At the PBE0 level, Ti2Ga (space group P63/mmc) shows a volume per atom of 16.2 Å^3/atom. In experiments on it, the volume is 16.15 Å³/atom (diffraction). At the RPBE level, K3Cr2P3S12 (space group P21/c, #14) (remark: it relaxed far from the starting structure) shows a volume per atom of 31.9 Å^3/atom. Experiment gives it a volume of 25.68 Å³/atom (diffraction).